With LDA, we obtain for MoO2 [I41/amd] (remark: doubtful: it includes the strain energy of another functional's geometry) a formation enthalpy of -2.00 eV atom⁻¹. In experiments on MoO2 (P21/c), the formation enthalpy is -588.9 kJ/mol (298 K).
Calculations on ordered YIn<sub>0.5</sub>Ga<sub>0.5</sub>O<sub>3</sub> [R3] (at 4 GPa) with LAK yield a CBM effective mass of 0.37 m₀.
Calculations on In<sub>2</sub>B<sub>3</sub>N<sub>5</sub> [Fmm2] (at 1.5 GPa) with vdW-DF-cx yield a CBM effective mass of 0.46 m₀.
Calculations on GeSc<sub>2</sub>Se<sub>2</sub>Te<sub>2</sub> [I-4m2] with r2SCAN yield a hole effective mass (harmonic mean over directions) of 0.220 m₀.
Calculations on TaWO4 [P-421m] (+3% uniaxial strain along [100]) with r2SCAN yield a D(E) averaged from about 0.4 eV below to about 0.4 eV above E<sub>F</sub> of 0.343 states/eV per atom, an E<sub>strained</sub> − E<sub>unstrained</sub> of 5.897 meV/atom and a tension-positive uniaxial stress of 5.771 GPa.
With PW91, we obtain for PbCd<sub>3</sub>Se<sub>4</sub> [Cm] (+2.4% biaxial strain in the (100) plane, other dimensions held) (remark: doubtful: the k-points may have missed a band edge, or a crossing of bands) a CBM effective mass of 0.29 m₀.
With PET-OMat-S (machine-learned potential), we obtain for fluorite-type PtSn<sub>2</sub> (remark: without LO-TO splitting) an ω<sub>max</sub>(Γ) of 129 1/cm.
With LDA, we obtain for Ag<sub>2</sub>CuSn [P2<sub>1</sub>/m] a volume of 16.2 Å³ per atom.
Calculations on Cd<sub>3</sub>Mg<sub>3</sub>S<sub>5</sub>Se [P3m1] with PBEsol yield a CBM effective mass of 0.19 m₀.
With PBEsol, we obtain for W2Si3C5 [I-4m2] a volume of 11.4 Å³ per atom.
Calculations on MgNiO2 [R-3m] with PET-OMat-S (machine-learned potential) yield a volume of 9.5 Å³ per atom.
With PBE+rVV10L, we obtain for ordered VS<sub>1.5</sub>Te<sub>0.5</sub> [P3m1] a theoretical E<sub>gap</sub> of 0.00 eV.
With GFN1-xTB (tight binding), we obtain for β-Si<sub>3</sub>N<sub>4</sub> (at 5 GPa) a theoretical direct band gap of 5.361 eV. As measured, Si3N4 (c (cubic), Fd-3m) at ambient pressure has a band gap of 4.8 eV.
Calculations on ThAl [Cmcm] with r2SCAN+SOC yield a volume of 26.8 Å³ per atom.
Calculations on BaMg<sub>2</sub>PAs [P4mm] with WC yield a theoretical E<sub>gap</sub> of 1.12 eV.
Calculations on ZrTi<sub>4</sub>Nb<sub>3</sub>N<sub>8</sub> [R3m] (at 10 GPa) with r2SCAN yield a volume of 10.0 Å³ per atom.
With PBE, we obtain for Y<sub>6</sub>AlC<sub>2</sub>Pb [P4/mmm] (-2% biaxial strain in the (001) plane) a theoretical E<sub>gap</sub> of 0.00 eV.
Calculations on Zr<sub>2</sub>NbGe<sub>6</sub> [C222] with PBE yield a volume of 17.6 Å³ per atom.
With PET-MAD-S 1.6 (machine-learned potential), we obtain for ordered Cd<sub>0.25</sub>Hg<sub>0.25</sub>Zn<sub>0.5</sub>S [Cm] a compression modulus of 63 GPa.
Calculations on ZrSnO<sub>4</sub> [C2] (+0.5% biaxial strain in the (001) plane) with HSE06@PBE yield a theoretical E<sub>gap</sub> of 4.32 eV.
With PBEsol, we obtain for NaAlSi [P4/nmm] (+1.5% uniaxial strain along [001]) an a-axis lattice constant of 4.094 Å, a c lattice constant of 7.408 Å, a ρ of 2.088 g/cc, a mean nearest-neighbour distance of 2.746 Å, a d<sub>min</sub>(Na–first shell) of 3.113 Å and a longest Na–neighbour distance in the first coordination sphere of 3.537 Å. In experiments on unstrained NaAlSi (tetragonal anti-PbFCl type, P4/nmm), a = 4.125, c = 7.368 Å (single crystal, single-crystal X-ray diffraction).
Calculations on ordered Hf<sub>0.25</sub>Zr<sub>0.25</sub>Ti<sub>0.5</sub>N [F222] with r2SCAN yield a D(E) averaged from about 0.4 eV below to about 0.4 eV above E<sub>F</sub> of 0.391 states/eV per atom.
With PBEsol, we obtain for Sc<sub>2</sub>TiSiO<sub>7</sub> [Cm] (+1% uniaxial strain along [100]) (remark: doubtful) a hole effective mass (harmonic mean over directions) of 5.284 m₀.
With PBE, we obtain for Ba2ZrTiO6 [P4/mmm] (+1.6% uniaxial strain along [001]) a volume of 14.2 Å³ per atom.
Calculations on Ta<sub>2</sub>Si<sub>4</sub>C<sub>3</sub>Ge<sub>3</sub> [P3m1] with optB88-vdW yield a D(E) averaged from about 0.4 eV below to about 0.4 eV above E<sub>F</sub> of 0.334 states/eV per atom.
With PBEsol, we obtain for NaLaO<sub>2</sub> [R-3m] a volume of 15.9 Å³ per atom.
Calculations on Ti<sub>3</sub>VSi<sub>8</sub> [Amm2] with LDA yield a D(E) averaged from about 0.4 eV below to about 0.4 eV above E<sub>F</sub> of 0.363 states/eV per atom.
With optB86b-vdW, we obtain for HfZrN2 [P-6m2] a volume of 11.8 Å³ per atom.
Calculations on ordered Sc<sub>0.5</sub>In<sub>0.5</sub>N [P4/mmm] with PBE yield a ρ of 6.317 g/cc and a mean nearest-neighbour distance of 2.302 Å.
With PW91, we obtain for ordered Ba<sub>0.5</sub>Ca<sub>0.5</sub>TiO<sub>3</sub> [P4/mmm] (+1% uniaxial strain along [001]) (remark: doubtful) a hole effective mass (harmonic mean over directions) of 1.147 m₀.
Calculations on Pb2RuNbO6 [P4/mmm] with PBEsol yield a D(E) averaged from about 0.2 eV below to about 0.2 eV above E<sub>F</sub> of 0.308 states/eV per atom, a near-E<sub>F</sub> spin polarization of -37.93 % and a maximum spin magnetic moment on a single atom of 0.773 Bohr magnetons.
Calculations on KScZr<sub>2</sub>O<sub>6</sub> [Amm2] with PBEsol (remark: doubtful: it includes the strain energy of another functional's geometry) yield a formation enthalpy of -3.11 eV atom⁻¹.